| Compound | Symmetry | System | measured | Theory | Result |
|---|---|---|---|---|---|
| lanthanum copper oxysulfide | P4/nmm, tetragonal | -3% uniaxial strain along [110] | unstrained LaCuOS (tetragonal, P4/nmm): band gap 3.14 eV (direct) | r²SCAN | calculated smallest valence-to-conduction band gap at the same k-point 1.946 eV |
| vacancy-ordered double perovskite cesium hexachlorostannate | - | +2% biaxial strain in the (001) plane | unstrained Cs2SnCl6 (Fm-3m): volume 30.97 Å³/atom (diffraction) | PBEsol | average volume per atom 31.8 Å³/atom |